C2F6S in #11 by DD-RSH-CAM -> calculated band gap 9.4 eV
GaSe in I4/mmm by HSE06 hybrid DFT -> calculated band gap 0.0 eV [observed: GaSe (epsilon (2H) layered polytype, P-6m2): band gap 1.95 eV (optical absorption)]
MgHg7Te8 in #121 by r2SCAN0 -> calculated band gap 0.9 eV
MgHg3S2TeSe in Pm by HSEsol -> calculated band gap 0.3 eV
Pb3Cd2S3Te2 in #160, -1.5% axial strain in the [1-100] direction by WC -> calculated band gap 0.5 eV
Al5Sb3Se3 in #25, +0.8% axial strain in the [010] direction by HSE06 hybrid DFT -> calculated band gap 1.5 eV
BAs in #136 by r2SCAN meta-GGA -> calculated band gap 0.9 eV [observed: BAs (cubic, F-43m): band gap 1.81 eV]
MgHg2ZnS4 in #160 by HSE06 hybrid DFT -> calculated band gap 1.6 eV
SbGaO3 in #99 by DD-RSH-CAM -> calculated band gap 2.5 eV
Mg2ZnHgTe4 in #25 by HSE06 hybrid DFT -> calculated band gap 1.8 eV
C16H8N2 in #2 by HSE06+D3 -> calculated band gap 2.2 eV
Hf4CrN5 in #166 by rev-vdW-DF2 -> calculated band gap 0.0 eV
Ti2MoGe6 in #21 by HSE06 hybrid DFT -> calculated band gap 0.0 eV
Li2HgSiSe3Te in #8 by HSE06 hybrid DFT -> calculated band gap 1.8 eV
Zr4Pt2NiPd in #6, biaxial ε∥ = +1.6%, (001) plane by GGA-PBEsol -> calculated band gap 0.0 eV
SrCaPd2In4Si2 in #5 by HSEsol -> calculated band gap 0.0 eV
Cr5Ge in Cmmm by HSE06 hybrid DFT -> calculated band gap 0.0 eV
W2CrSe4Te2 in P3m1 by GW (G0W0@PBE) -> calculated band gap 0.8 eV
BaCaMnO4 in #107 by HISS -> calculated band gap 2.8 eV
ZrHfSe4 in #10 by vdW-DF-C09 -> calculated band gap 0.2 eV
Sr3V2O8 in #5, +1.6% (001) biaxial strain, out-of-plane dimension fixed by SOGGA11 -> calculated band gap 3.8 eV [observed: unstrained Sr3V2O8 (rhombohedral, R-3m): optical gap 3.85 eV (fundamental absorption boundary, optical absorption)]
Li2HgGeTe2S2 in C2 by GGA-PBEsol -> calculated band gap 1.1 eV
CaAg2GeS4 in #121 by MN12-SX -> calculated band gap 1.1 eV
WV3S2Se6 in #156 by HSE06 hybrid DFT -> calculated band gap 0.0 eV